How well do first-principles methods describe C6H6AgBF4N4 (Pc)?

Volume: calculated: r2SCAN+rVV10 10.41 Å³/atom | lab: 11.36 Å³/atom (298 K, diffraction)